Computed values

| compound | space group | functional | result | lab value |
|---|---|---|---|---|
| hexagonal RbRaAs | P6<sub>3</sub>/mmc, #194 | r2SCAN | rigidity modulus 15 GPa; tensile modulus 38 GPa | - |
| cubic TaNb<sub>3</sub>Mn<sub>8</sub>AlSn<sub>3</sub>(210) surface | Pm-3m, #221 | r2SCAN | surface energy γ 1.6 J m⁻² | - |
| orthorhombic B<sub>6</sub>As | Pmna, #53 | HSE06 | theoretical min. direct gap 1.79 eV | B6As (R-3m): smallest direct gap = 3.46 eV (film, room-temperature spectroscopic ellipsometry) |
| monoclinic Be(SCN)<sub>2</sub> | C2, #5 | r2SCAN+rVV10 | volume per atom 15 Å^3/atom | - |
| MnSnO4 | P21/c | r2SCAN+U | formation energy from the elements -1.9 eV per atom | - |
| orthorhombic ordered In<sub>0.8</sub>Al<sub>0.2</sub>N | Cmc2<sub>1</sub>, #36 | r2SCAN | formation energy from the elements -0.4 eV per atom | - |
| orthorhombic CoO<sub>2</sub> | Pnnm, #58 | r2SCAN+U+rVV10 | largest atom-resolved magnetic moment 0.36 μB; magnetization 0.47 T; magnitude of the spin polarization at the Fermi level 100 %; FM stabilisation energy against the most favourable competing order 24.5 meV per magnetic atom | - |
| trigonal ordered AlGe<sub>0.75</sub>Si<sub>0.25</sub>Se | P3m1, #156 | r2SCAN+rVV10 | compression modulus 38 GPa | - |
| orthorhombic Ca<sub>2</sub>As<sub>2</sub>O<sub>7</sub> | Imma, #74 | r2SCAN | compression modulus 178 GPa | - |
| Ta3W | Pm-3n | r2SCAN | compression modulus 228 GPa | - |
| cubic Sc<sub>6</sub>Ni<sub>8</sub>Pt<sub>8</sub>Si<sub>7</sub> | Fm-3m, #225 | r2SCAN | formation energy from the elements -0.9 eV per atom | - |
| tetragonal Na<sub>4</sub>TlNiO<sub>3</sub> | P4/mmm, #123 | r2SCAN | volume per atom 15 Å^3/atom | - |